## Ag5Mg in C2/m, no. 12
DFT (r2SCAN) results
heat of formation: -0.1 eV/atom

## ClIZr in P1, no. 1, P1 order
HSE06+D3 results
calculated bandgap: 0.9 eV

## BeSb2Si in Pmm2, no. 25
TM results
calculated bandgap: 0.0 eV

## KPrS2 in R-3m, no. 166, +1.6% biaxial strain in the (0001) plane, other dimensions held
vdW-DF2 results
net magnetic moment μ: 0.5 Bohr magnetons per atom

## K2Ge2Br4ICl in Pm
hybrid DFT (HSE06) results
remark: doubtful: it includes the strain energy of another functional's geometry
heat of formation: -1.2 eV/atom

## Cs2FH4In in P4/mmm, no. 123
DFT (PBEsol) results
optical extinction coefficient at a wavelength of 193 nm: 0.806

## C7H10O5 in P2_1, no. 4, at 2 GPa
rVV10 results
frequency of the lowest Γ-point optical mode (negative values denote imaginary frequencies): 61.17 cm-1

## Br6Cs2GaNa in Fm-3m, no. 225
BEEF-vdW results
B0: 16 GPa

## LaNiSb in P6_3/mmc, no. 194
hybrid DFT (HSE06) results
remark: doubtful: it includes the strain energy of another functional's geometry
heat of formation: -1.1 eV/atom

## C20H20AsF6O4S12 in P-1, at 2 GPa
r2SCAN+D3(BJ) results
V/N: 11 Å^3/atom
experiment: C20H20AsF6O4S12 (P-1) at ambient pressure: volume = 12.47 Å³/atom (293 K, diffraction)

## Nb2Co3Al3 in P4mm
MACE-MPA-0 (machine-learned potential) results
remark: without LO-TO splitting
top zone-centre optical mode: 339 cm-1

## Cr2MoCo5 in Cmmm
SevenNet-0 (machine-learned potential) results
heat of formation: 0.0 eV/atom

## InNb3 in Pm-3n, no. 223, +1% biaxial strain in the (001) plane
PET-OMAD-S (machine-learned potential) results
V/N: 18 Å^3/atom
experiment: unstrained InNb3 (Pm-3n): volume = 18.64 Å³/atom (diffraction)

## rock-salt NZr
DFT (LDA) results
V/N: 12 Å^3/atom
experiment: volume = 11.99 Å³/atom (diffraction)

## Pt4W in I4/m, no. 87
SevenNet-l3i5 (machine-learned potential) results
frequency of the lowest Γ-point optical mode (negative values denote imaginary frequencies): 87.51 cm-1

## CoFe4Ni15 in P4/mmm, no. 123, at 6 GPa
r2SCAN+rVV10 results
D(E) averaged from about 0.4 eV below to about 0.4 eV above EF: 0.707 states/eV per atom
spin polarization around the Fermi energy: -59.86 %
largest on-site spin moment: 3.177 μB